Computed values

At the r2SCAN level, the neutral point defect Mn$_\text{Rh}$ in LiMnRhO$_4$ in Imma, no. 74 (28-atom host supercell) shows a calculated widest gap in the density of states around E$_F$ of 0.771 eV and a calculated HOMO-LUMO gap of 0.000 eV.
According to r2SCAN, a (001)-oriented surface of BaFe$_2$Se$_3$ in Pnma, no. 62 (thickness t = 8.9 Å) (remark: not the ground state; doubtful: it includes the strain energy of another functional's geometry) has an E$_{surf}$ of 0.70 J/m2.
According to HSEsol, a (11$\bar{2}$0) slab of Na$_2$HCl (around 7 Å thick, {110} surface in the parent cubic setting, substitutional Br on the outermost Cl sites) has an ionization potential (IP) of 5.78 eV.
According to RPBE, the point defect Bi$_\text{Sr}$ in tetragonal perovskite SrHfO$_3$ (site fraction 1/8) (remark: doubtful: it includes the strain energy of another functional's geometry) has a substitution energy E$_{sub}$ of 6.54 eV.
At the SevenNet-l3i5 (machine-learned potential) level, a (111)-oriented surface of NiCu$_2$ in Fm$\bar{3}$m, no. 225 (thickness t = 15.9 Å) shows an E$_{surf}$ of 1.07 J/m2.
At the HSE06 level, Ge$_2$BiSb$_3$Te$_8$ in P1, no. 1 shows a calculated HOMO-LUMO gap of 0.000 eV.
At the PBE+D3(BJ) level, Cr$_2$MoS$_6$ in C2/m, no. 12 shows an average volume per atom of 16.1 A^3/atom.
At the MACE-MPA-0 (machine-learned potential) level, Na2LiGa3S3Se3 in P31m shows a Hill shear modulus of 15.88 GPa, an E$_{Hill}$ of 42.18 GPa, a frequency of the highest optical mode at Γ in the computed cell of 266.1 1/cm, an enthalpy of mixing ΔH$_{mix}$ from the P3m1 end members LiGaSSe and NaGaSSe of 8.102 meV per atom, a Poisson's ratio ν$_H$ in the Hill approximation of 0.328 and a longitudinal sound speed in the polycrystalline material of 3.877 km s⁻¹.
According to PBEsol, Zr$_5$Al$_2$C$_3$ in R$\bar{3}$m, no. 166 has a lattice parameter a of 3.301 Å and a lattice parameter c of 51.42 Å.
According to PBEsol, the neutral point defect Vac$_\text{Al}$ in ordered In$_{0.5}$Al$_{0.5}$As$_{0.5}$Sb$_{0.5}$ in R3m, no. 160 (28-atom host supercell) has a mean outward relaxation of the nearest neighbours around the defect of -0.182 Å and a largest host-atom relaxation distance of 0.474 Å.
At the PBEsol level, Sr$_3$Ca$_4$La in Im$\bar{3}$m, no. 229 shows an average volume per atom of 43.0 A^3/atom.
At the LDA level, ordered K$_2$Se$_{0.5}$S$_{0.5}$ in P4/mmm, no. 123 shows a Hill shear modulus of 9.87 GPa, an E$_{Hill}$ of 25.76 GPa, a Poisson's ratio ν$_H$ in the Hill approximation of 0.305, a longitudinal sound speed in the polycrystalline material of 3.954 km s⁻¹, a speed of sound (shear waves, polycrystal) of 2.096 km s⁻¹ and a Θ$_D$ (elastic) of 217.6 K.
At the PET-OMat-S (machine-learned potential) level, Sc$_2$GaN$_3$ in Immm, no. 71 shows a compression modulus of 194 GPa.
At the r2SCAN level, the point defect Se$_\text{As}$ (site 4 of 5) in In$_6$PAs$_5$ in Pm, no. 6 (site fraction 1/10) shows a lattice parameter a of 7.500 Å, a b lattice parameter of 4.319 Å, a lattice parameter c of 10.55 Å, a doped-site bond distance d$_{avg}$, averaged over the 4 nearest neighbours of 2.752 Å and a volume change per atom of 1.668 %.
At the PBE level, the (010) surface of VSn2 in Fddd (7.1 Å film) shows an E$_{surf}$ of 1.04 J/m2.
According to LDA, a sheet of CrBr3 in R-3 (1 layer) has a CBM depth below vacuum of 4.99 eV.
At the PBEsol level, ilmenite-type CoTiO$_3$ shows a lattice parameter a of 4.988 Å, a lattice parameter c of 13.81 Å, a density of 5.182 g/cm3, an average nearest-neighbor distance of 1.904 Å and a minimum nearest-neighbour distance of 1.875 Å. Experimentally, it has a = 5.066, c = 13.918 Å (ilmenite type, 298 K, X-ray diffraction) and a density of 4.986 g/cm³ (ilmenite type, 298 K, X-ray diffraction).
At the PET-MAD-S 1.6 (machine-learned potential) level, HfTa2Si6 in C222 shows a compression modulus of 159 GPa.
According to PBE+D3(BJ), ordered WS$_{1.75}$Te$_{0.25}$ in Cm, no. 8 has an average spacing between neighboring layers of 6.277 Å.
At the r2SCAN level, a (100)-oriented surface of Hf$_3$Ge$_2$ in P4/mbm, no. 127 (thickness t = 14.2 Å) shows a DOS within ~0.2 eV of E$_F$ of 0.676 states/eV per atom.
According to MACE-MPA-0 (machine-learned potential), LaBiPb$_2$ in P4/mmm, no. 123 has a Hill shear modulus of 14.22 GPa, an E$_{Hill}$ of 38.96 GPa, a frequency of the highest optical mode at Γ in the computed cell of 94.51 1/cm, a Poisson's ratio ν$_H$ in the Hill approximation of 0.370, a longitudinal sound speed in the polycrystalline material of 2.603 km s⁻¹ and a speed of sound (shear waves, polycrystal) of 1.182 km s⁻¹.
At the rSCAN level, InAl$_2$Sb$_3$ in P3m1, no. 156 shows a calculated widest gap in the density of states around E$_F$ of 0.840 eV and a calculated HOMO-LUMO gap of 0.840 eV.
At the HSE06@PBE level, the (10-10) surface of wurtzite AlSb in P63mc (7.5 Å film) shows a calculated bandgap energy of 1.64 eV. Measurements on bulk AlSb (cubic, F-43m) find a band gap of 1.62 eV (298 K).
At the PBEsol+D3(BJ) level, Mg substituting for Al (site 1 of 4) in GaAl2N3 in P3m1 (25% Mg) (remark: doubtful: the moment doesn't fit the electron count, so bands are partly filled on this k-mesh) shows a calculated widest gap in the density of states around E$_F$ of 2.026 eV and a calculated HOMO-LUMO gap of 0.000 eV. Measurements on GaAl2N3 (alloy, P63mc) find a band gap of 4.87 eV (film, optical transmittance and reflectance).